DFT results

(110)-oriented alpha-copper indium diselenide surface, 4.2 Å slab by PW91 → IP 5.32 eV [expt.: CuInSe2 (I-42d): ionisation energy = 5.65 eV (single crystal, (011) face, photoelectron spectroscopy)]
GaAlB4N6 (space group P3m1), Pb_Al, 1 out of 4 by DFT (r2SCAN) → calculated largest gap near EF 1.034 eV, calculated energy gap between occupied and unoccupied states 0.817 eV
GeBiSbTe4 (space group C2/m), atomically thin sheet, 2 layers thick by hybrid DFT (HSE06) → calculated direct band gap 0.866 eV [expt.: bulk GeBiSbTe4 (trigonal, R-3m): band gap = 0.2 eV]
Co2NiCu (space group Pmm2), Pt_Cu, 25% Pt doping by PW91 → electronic DOS in a window of about ±0.4 eV centered on the Fermi energy 1.086 states/eV per atom, spin polarisation near the Fermi level -66.40 %, total magnetic moment per cell 15.97 μB, maximum atom-resolved spin moment 1.720 μB
ScIn2Cu3O6 (space group C2/m) by DFT (r2SCAN) → volume 13.4 Å³/atom
SrSn2As2 (space group R-3m), neutral V_As, biaxially strained by +1.6% in the (0001) plane, supercell of 35 atoms, pure-element chemical potentials by DFT (PBEsol) → formation energy 2.00 eV
(001)-oriented Hf2NbN3 surface (space group Cmcm), 8.9 Å slab by DFT (LDA) → electronic DOS in a window of about ±0.2 eV centered on the Fermi energy 0.375 states/eV per atom
tetragonal BaO2 (space group I4/mmm) by DFT (LDA) → calculated direct band gap 2.050 eV
HgZn3Te2Se2 (space group Cm) by DFT (PBEsol) → E_f -0.40 eV/atom
jadeite (NaAlSi2O6), neutral V_Al, supercell size: 40 atoms by DFT (PBE) → avg. 1NN radial relaxation around the defect (+ outward, − inward) 0.211 Å, maximum host-atom displacement 0.303 Å
(11-20)-oriented TlYS2 surface (space group R-3m), 5.9 Å slab by DFT (PBEsol) → calculated direct band gap 1.204 eV
InGaSeTe (space group R3m), N_Se, +1% biaxial strain in the (0001) plane (indexed on the ordered cell), 1 in 7 by PBE+D3(BJ) → unit cell dimension a 4.089 Å, unit-cell parameter c 24.09 Å, ⟨dNN⟩ (dopant site, 3-fold coordination) 1.962 Å, per-atom volume change ΔV/V0 -2.464 %
(10-10)-oriented Hf2ZrCN2 surface (space group P-3m1), 5.6 Å slab by DFT (r2SCAN) → work function 3.92 eV
RuCuAl4 (space group I422) by PET-OMat-S (machine-learned potential) → volume 15.7 Å³/atom
YInO3 (yttrium indium oxide) (space group R32), N_O (site 1 of 2), 1 out of 18 by DFT (PBE) → unit cell dimension a 5.674 Å, unit-cell parameter c 15.27 Å, ⟨dNN⟩ (dopant site, 4-fold coordination) 2.298 Å, per-atom volume change ΔV/V0 0.863 %
face-centered cubic rhodium by DFT (r2SCAN) → bulk elastic modulus 283 GPa [expt.: bulk modulus = 270.4 GPa (measurement temperature between 1 and 300 K)]
(11-20)-oriented Al2PAs surface (space group P3m1), 9.8 Å slab by hybrid DFT (HSE06) → calculated band gap 2.34 eV
MgZnO2 (space group Cm), neutral V_O (site 5 of 6), supercell size: 24 atoms by DFT (PBEsol) → avg. 1NN radial relaxation around the defect (+ outward, − inward) -0.135 Å, maximum host-atom displacement 0.224 Å
Bi4S3Se3 (space group Pm), Pb substituting for Bi (site 7 of 8), 1 in 16 by rVV10 → unit cell dimension a 11.44 Å, lattice constant b 4.130 Å, unit-cell parameter c 11.79 Å, ⟨dNN⟩ (dopant site, 7-fold coordination) 3.095 Å, per-atom volume change ΔV/V0 0.199 %
MoGeSi (space group I4mm), Ta_Mo, 1 out of 9 by SevenNet-0 (machine-learned potential) → energy of substitution 0.42 eV
MoTe4Br (space group P-1) by DFT (LDA) (remark: doubtful) → direction-averaged hole mass mh (harmonic mean) 0.526 mₑ
(11-20)-oriented BaSrF4 surface (space group R-3m), 4.3 Å slab by DFT (PBE) → E_surf 0.37 J m⁻²
(11-20)-oriented CuPt-ordered InGaAs2 surface, 8.3 Å slab by PBEsol+D3 → IP 4.93 eV
FeCl2 (ferrous chloride) (space group R-3m), atomically thin sheet, layer number N = 1 by LDA (VWN) → electronic DOS in a window of about ±0.2 eV centered on the Fermi energy 0.828 states/eV per atom, spin polarisation near the Fermi level -100 %, maximum atom-resolved spin moment 3.492 μB
(100)-oriented FePCl surface (space group Pmn2_1), 8.3 Å slab by DFT (PBE) (remark: doubtful) → avg. NN distance rNN 2.136 Å, geometric slab thickness excluding atomic radii 6.912 Å, shortest interatomic contact 2.043 Å
BaSrMgTeO6 (space group F-43m), N_O, 8.33% N doping by DFT (PBE) → total magnetic moment per cell 1 μB, maximum atom-resolved spin moment 0.271 μB
ZrBr (zirconium monobromide) (space group R-3m), atomically thin sheet, 2 layers thick by PBE+D3(BJ) (remark: doubtful) → work function 3.46 eV
Sr3Ta2NbO9 (space group P-3m1) by MACE-MPA-0 (machine-learned potential) → E_f -2.99 eV/atom
α-quartz GeO2 (space group P3221), neutral O vacancy, 27-atom cell, O-rich by r2SCAN+D3(BJ)-ATM → formation energy 3.41 eV
beta-MnO2 (space group P42/mnm), (001) surface, 4.3 Å film by DFT (PBE) (remark: not the ground state) → electronic DOS in a window of about ±0.2 eV centered on the Fermi energy 0.744 states/eV per atom, maximum atom-resolved spin moment 2.576 μB
NaLiCu2TiSe4 (space group P-42m) by DFT (r2SCAN) → effective mass of electrons 1.36 mₑ
LaLuB12 (space group Fm-3m) by DFT (r2SCAN) → mass density 5.296 g/cm^3, avg. NN distance rNN 1.835 Å, unit cell dimension a 8.224 Å, mean separation ⟨d⟩ between lutetium and its 24 closest neighbors 3.021 Å, mean separation ⟨d⟩ between lanthanum and its 24 closest neighbors 3.021 Å